Computed values

r²SCAN+rVV10 predicts that Cu2MnTe2 (F-43m) has an average volume per atom of 21.4 Å^3/atom. r²SCANh gives Ba7CaSn12O32 (Cm) a bandgap calculated with spin–orbit coupling (SOC) of 3.68 eV, a volumetric mass density of 5.94 g/cm^3 and a formation energy with respect to competing phases of 58 meV per atom. DFT (r2SCAN) gives potassium metatitanate (K2TiO3) (Pnma) a r2SCAN-calculated ε_inf of 2.86. r²SCAN+U predicts that K2CeMnO4 (P2/c) (remark: the magnetic order is undecided) has a largest local moment of 4.29 μB, a saturation magnetic polarisation J_s of 0.00 T and a lowest energy among non-FM spin configurations, referenced to FM of 0.0 meV per magnetic atom. DFT (r2SCAN) gives Rb2CuF5 (P4/mmm) an average volume per atom of 18.3 Å^3/atom. DFT (r2SCAN) predicts that AgC3ON3 (Pbca) has a rigidity modulus of 6 GPa and a Young's modulus of 15 GPa. the study of a defect (r²SCAN, against HSE06's band edges) gives interstitial Mg (Mg_{i}) in Sr2Zr7O16 (R-3) a defect formation energy for a midgap Fermi level, minimized over the allowed atomic chemical potentials of -0.57 eV and an interstitial formation energy at mid-gap (elemental reference) of -1.07 eV. DFT (r2SCAN) gives LaIrGe (I41md) an average volume per atom of 22.7 Å^3/atom. DFT (r2SCAN) predicts that the (001) facet of Ti6InBi (Amm2) has an E_surf of 1.27 J/m2. DFT (r2SCAN) gives RbErTe2 (R-3m) a r2SCAN-calculated ε_inf of 5.86. r²SCAN+rVV10 predicts that Mg3HgTe4 (I-42m) has a compression modulus of 40 GPa. Experiment gives PbTe (Fm-3m) a smallest direct gap of 0.32 eV (rocksalt, 300 K), a band gap of 0.29 eV (NaCl type, at L) and a density of 8.2379 g/cm³ (single crystal, 303.2 K). HSE06+D3 predicts that B1 lead telluride has a calculated direct band gap of 1.02 eV, a bandgap calculated with spin–orbit coupling (SOC) of 0.00 eV, a volumetric mass density of 8.52 g/cm^3 and a formation energy with respect to competing phases of -241 meV per atom. r²SCAN+rVV10 gives the (100) facet of half-Heusler YbPtSb an E_surf of 1.28 J/m2. a hydrogen-like model (on r²SCAN's band mass) gives interstitial Cl in AgCuHgSiSe4 (I-4) (remark: a hydrogen-like estimate) a donor depth below E_c of 0.01 eV and a depth ΔE of the deepest defect level from the closer of E_c and E_v of 0.01 eV. hybrid DFT (HSE06) predicts that SrPrScO4 (P212121) has a volumetric mass density of 5.43 g/cm^3 and a formation energy with respect to competing phases of 22 meV per atom. an estimate of Ce³⁺'s light (r²SCAN+U ΔSCF and a learned potential's force constants) gives witherite (barium carbonate) (Pnma) a Ce(III) luminescence Stokes shift (est.) of 0.34 eV and an estimated PL linewidth of each Ce(III) doublet component at T = 300 K of 230 meV. r²SCAN+rVV10 predicts that stannite Cu2HgGeTe4 (I-42m) has an average volume per atom of 28.2 Å^3/atom. r²SCAN, Reuss's bound at 300 K gives MAX-phase Zr2InN a B_R (300 K, r2SCAN) of 136.7 GPa. DFT (r2SCAN) predicts that the (001) facet of Ba2NbO4 (I4/mmm) (slab: large) has a ΔE_F* (r2SCAN) of -2.794 eV. r²SCAN+rVV10 predicts that C2HCl5 (P21/c) has a compression modulus of 11 GPa. DFT (r2SCAN) predicts that Ba2LaCu2TaO8 (P4/mmm) has a volumetric mass density of 7.41 g/cm^3, a formation energy with respect to competing phases of -21 meV per atom and a crystal binding energy relative to isolated atoms of 5.97 eV per atom. DFT (r2SCAN) gives a neutral vacant O site (Va_{O}) in GaCrTeO6 (P42nm) a vacancy-induced Δμ_tot of 0.00 μB. r²SCANh gives Pb15TaTe24 (P1) an average volume per atom of 36.3 Å^3/atom. r²SCAN+rVV10 gives Na2Hf3Te6 (C2/m) a volumetric mass density of 6.97 g/cm^3, a formation energy with respect to competing phases of 9 meV per atom, a crystal binding energy relative to isolated atoms of 4.40 eV per atom and a density of states at the Fermi energy of 0.38 per eV per atom.